Calculations on HfZr3N4 (R-3m) with Ziman's formula (on r²SCAN's electron-phonon coupling, with PBEsol's spin-orbit correction) yield a rise of the phonon-limited resistivity with temperature at 300 K of 0.417 % per K. Calculations on ZnBeTe₂ (I4̄2d, no. 122) with an optimally tuned hybrid with spin-orbit coupling yield a calculated band gap of 2.90 eV. Calculations on ZrAsSe(001) surface (P4/nmm, no. 129) with r2SCAN yield a work function of 4.54 eV. Calculations on BiScTe₃ (R3m, no. 160) with r2SCAN yield a density of 6.33 g/cm³, an energy above competing phases of 26 meV/atom and a cohesive energy of 3.46 eV/atom. With r2SCAN, we obtain for Sr₂GaN (Pnma, no. 62) a shear modulus of 29 GPa and a Young's modulus of 70 GPa. With Boltzmann equation in r²SCAN+rVV10, we obtain for CuGePS (R3m, no. 160) a share of the lattice thermal conductivity that is tunnelling between modes at 300 K by the Boltzmann equation in r2SCAN of 0.42 % and a mean width of the phonons, as a share of their frequency, at 300 K by the Boltzmann equation in r2SCAN of 1.11 %. Calculations on löllingite-type ruthenium diarsenide with r2SCAN yield a lattice thermal conductivity along a at 300 K by the Boltzmann equation in r2SCAN of 33.49 W/(m K), a lattice thermal conductivity along b at 300 K by the Boltzmann equation in r2SCAN of 33.56 W/(m K), a lattice thermal conductivity along c at 300 K by the Boltzmann equation in r2SCAN of 36.75 W/(m K), a free path beyond which half of the heat is carried at 300 K by the Boltzmann equation in r2SCAN of 47.1 nm, a mean lattice thermal conductivity with one isotope of each element at 300 K by the Boltzmann equation in r2SCAN of 38.04 W/(m K) and a share of the heat-carrying phonons' scattering that is by four-phonon collisions at 300 K by the Boltzmann equation in r2SCAN of 5.8 %. In experiments on it, the thermal conductivity is 16 W/(m K) (polycrystal, 295 K, laser flash). With r2SCAN, we obtain for FeGa (P4/mmm, no. 123) a formation energy of -0.03 eV per atom.